First-principles data

sodium lanthanum chromium oxide (NaLaCr$_2$O$_4$) (No. 123) by r²SCAN+U => bulk modulus 100 GPa
Y$_2$SbO$_5$ (No. 11) by r²SCAN+rVV10 => theoretical minimum direct band gap 2.66 eV
manganese ruthenium aluminum boride (MnRu$_4$AlB$_2$) (No. 187) by DFT-r2SCAN => highest magnetic moment on any atom 3.69 Bohr magnetons, μ_0M_s 0.00 T, modulus of the electron spin polarization P(E$_F$) 0.00 %, energy advantage of parallel spin alignment over the best alternative arrangement -144 meV per magnetic atom
Ba$_2$Ge$_2$Bi (No. 11) by DFT-r2SCAN => density ρ 5.52 g cm⁻³, E$_{compound}$ − E$_{competing}$ phases 56 meV per atom, atomization energy per atom 3.58 eV/atom
Ca2C3 (C2/m) by r²SCAN+rVV10 => bulk modulus 88 GPa; vs measured: bulk modulus 84 GPa (monoclinic C2/m, synchrotron powder XRD on decompression)
niobium nickel arsenide (NbNi$_2$As$_3$) (No. 187) by r²SCAN+rVV10 => mean atomic volume 15 Å³ per atom
Ag$_2$OF (No. 67) by DFT-r2SCAN => density ρ 7.33 g cm⁻³, E$_{compound}$ − E$_{competing}$ phases 80 meV per atom, atomization energy per atom 2.94 eV/atom, electronic density of states at the Fermi level N(E$_F$) 0.27 per eV per atom
potassium thallium bismuth fluoride (K$_2$TlBi$_2$F$_{10}$) (No. 47) by DFT-r2SCAN => G 26 GPa, elastic modulus 69 GPa
MnO (R-3m) by r²SCAN+U => magnetic moment per atom 0.0 μB/atom
hafnium(III) nitride(10$\bar{1}$1) slab (No. 166) by DFT-PBEsol => E$_{surf}$ 2.4 J/m²
GeTaSe$_4$ (No. 6) by r²SCAN+rVV10 => magnetic moment per atom 0.0 μB/atom
cobalt metastannate (No. 161) by DFT-HSE06 => HSE06 mean altermagnetic band splitting 0.023 eV
Nb-V-In-Sn compound Nb$_2$V$_4$InSn (No. 123), double counting: fixed, bands: pbesol, kelvin: 600 by PBEsol+DMFT at 600 K with a fixed double counting, paramagnetic => DMFT bandgap E$_g$ in the PM phase 0.0 eV, DMFT mass enhancement 1.58, Sommerfeld coefficient γ per formula unit from DMFT 43.2 mJ/(mol K²), largest long-lived local moment along one axis in paramagnetic DMFT 0.65 Bohr magnetons, largest single-axis instantaneous local moment from dynamical mean-field theory 2.04 Bohr magnetons
ScAl(BO3)2 (R-3) by DFT-r2SCAN => theoretical minimum direct band gap 5.20 eV
strontium scandium oxide (Sr$_2$ScO$_3$) (No. 71), pH: 7 by a Pourbaix diagram (r²SCAN, with tabulated energies of ions and oxides) => Pourbaix decomposition energy at pH 7 and 1.23 V 1.21 eV/atom, dissolved plus gaseous atom fraction on an O- and H-free basis (pH = 7, E = 1.23 V) 67 %, PBR based on oxygen-containing solid products (pH 7, 1.23 V) 0.3
barium lanthanum copper arsenide (Ba$_3$LaCuAs$_4$) (No. 123) by DFT-r2SCAN => magnetic moment per atom 0.0 μB/atom